In the lab, NbTe4 (P4/mcc) shows a volume of 28.88 Å³/atom (diffraction). NbTe4 (space group P4/mcc) was studied in PET-OMAD-S (machine-learned potential), where its volume equals 28.7 Å³ per atom.